Computed values

ordered Ta0.5Nb0.5MoP2 (space group Pmm2, #25) by PBEsol => formation energy -0.9 eV per atom
ordered YSc0.5In0.5N2 (space group R3m, #160) by PBE => calculated smallest direct gap 1.504 eV
4H-ZnS (space group P63mc), +0.5% biaxial strain in the (0001) plane by Stillinger-Weber (force field) => energy relative to the unstrained cell 0.296 meV/atom, mean in-plane stress, positive in tension 0.475 GPa
perovskite caesium cadmium fluoride by PBE => density 5.290 g/cm³, mean distance to the nearest neighbour 2.470 Å, lattice constant a 4.561 Å, mean distance from the Cd site to its 6 nearest neighbours 2.281 Å; vs measured: density 5.639 g/cm³ (perovskite (cubic), 298 K, X-ray), a = 4.465 Å (295 K, X-ray diffraction)
AlCuAg2 (space group Pmm2, #25), in the Ag2CuSn lattice by PBE+SOC => density of states within about 0.2 eV of the Fermi level 0.346 states/eV per atom
Pb2MoWO8 (space group I-4), -3% uniaxial strain along [110] by PBEsol => calculated band gap 2.6 eV
Sr2ZrTiO6 (space group Amm2) by MACE-MPA-0 (machine-learned potential) => shear modulus (Hill average) 46.58 GPa, Young's modulus (Hill average) 124.1 GPa, Poisson's ratio (Hill average) 0.332, longitudinal speed of sound in a polycrystal 6.124 km/s, transverse speed of sound in a polycrystal 3.073 km/s, elastic Debye temperature 427.7 K
ordered Mg0.625Cd0.375Te (space group P222, #16) by WC => volume 34 Å³ per atom